How well do first-principles methods describe RbAlF4 (P4/mmm)?

### Lattice constant a
| source | value | notes |
|---|---|---|
| r2SCAN | 3.652 Å | calculated |
| HSE06 | 3.672 Å | calculated |
| expt. | 3.63 Å | H0_8 |
| expt. | 3.615 Å | KAlF4 type |
| expt. | 3.659 Å | diffraction |

### Lattice constant c
| source | value | notes |
|---|---|---|
| HSE06 | 6.349 Å | calculated |
| r2SCAN | 6.269 Å | calculated |
| expt. | 6.27 Å | H0_8 |
| expt. | 6.306 Å | diffraction |

### Volume
| source | value | notes |
|---|---|---|
| r2SCAN+rVV10 | 13.75 Å³/atom | calculated |
| BEEF-vdW | 15.09 Å³/atom | calculated |
| PBE | 14.82 Å³/atom | calculated |
| PET-MAD-S 1.6 (machine-learned potential) | 13.99 Å³/atom | calculated |
| r2SCAN | 13.98 Å³/atom | calculated |
| r2SCAN+SOC | 13.98 Å³/atom | calculated |
| LDA | 13.31 Å³/atom | calculated |
| AFQMC on the volume (with the RPA's size correction and r2SCAN+rVV10's curve) | 14.04 Å³/atom | calculated |
| HSE06 | 14.27 Å³/atom | calculated |
| PBEsol | 14.2 Å³/atom | calculated |
| expt. | 14.07 Å³/atom | diffraction |